According to r2SCAN+SOC, MoWAl (Fmm2, no. 42) has a volume of 15.5 Å³/atom.

According to DFT-HSE06, BaB2HfO6 (R-3) (+2% uniaxial strain along [11-20]) has a lowest optical phonon at the zone centre (negative if imaginary) of 78.92 cm⁻¹.

At the DFT-r2SCAN level, SrZrSi2O7 (C2) (-1% biaxial strain in the (001) plane) shows a volume of 12.8 Å³/atom. As measured, unstrained SrZrSi2O7 (P21/c) has a volume of 13.28 Å³/atom (295 K, diffraction).

At the DFT-PBEsol level, Nb₄VCrC₂N₄ (Cm, no. 8) ((100) biaxial strain, ε_∥ = +3%, ε_⊥ = 0) shows a theoretical band gap of 0.00 eV.

According to BEEF-vdW, Ti₃Pt₃SnSi₂ (Imm2, no. 44) has a theoretical smallest direct gap of 0.950 eV.

According to rVV10, gallium(II) sulfide (GaS) (R-3m, no. 166) ([11-20], [0001] shear strain component = +0.75%) has an energy relative to the unstrained cell of 0.038 meV/atom and a shear stress of 0.072 GPa.

At the DFT-r2SCAN level, Al₃GaN₂As₂ (Amm2, no. 38) shows a density of 4.309 g/cm³, a mean distance to the nearest neighbour of 2.086 Å, a lattice constant a of 3.582 Å, a lattice constant b of 7.065 Å, a lattice constant c of 10.01 Å and a mean distance from the Al site to its 2 nearest neighbours of 1.994 Å.

According to SCAN, Tl₂AgIrCl₆ (P-3m1, no. 164) has a mean electron mass of 1.06 m_e.

According to MACE-MPA-0 (machine-learned potential), La₂GaSi (Pmc2₁, no. 26) has an energy of formation of -0.70 eV/atom.

According to DFT (LDA), AlPSe₄ (I-4, no. 82) (remark: doubtful) has a hole mass (harmonic mean over directions) of 0.638 m_e.

According to DFT-r2SCAN, La₂HfO₅ (Cmcm, no. 63) has a volume of 17.6 Å³/atom.

According to DFT-PBEsol, Nb₂IrPt₅ (I4/mmm, no. 139) (uniaxially strained by -3% along [100], zero transverse strain) (remark: without LO-TO splitting) has a top optical phonon of 202 cm-1.

At the DFT-r2SCAN level, Cs₂Na₂HgSb₂ (R-3m, no. 166) shows a theoretical band gap of 1.08 eV.

At the DFT-HSE06 level, V5Si (Cmmm) (at 4.5 GPa) shows a theoretical band gap of 0.00 eV.

According to DFT-HSE06, SrBaCu2As2 (P-3m1) has a volume of 23.9 Å³/atom.

According to TM, trigonal silver dicyanamide (AgC₂N₃) ([0001], [11-20] shear strain component = +2.25%) has an energy relative to the unstrained cell of 0.078 meV/atom and a shear stress of 0.082 GPa.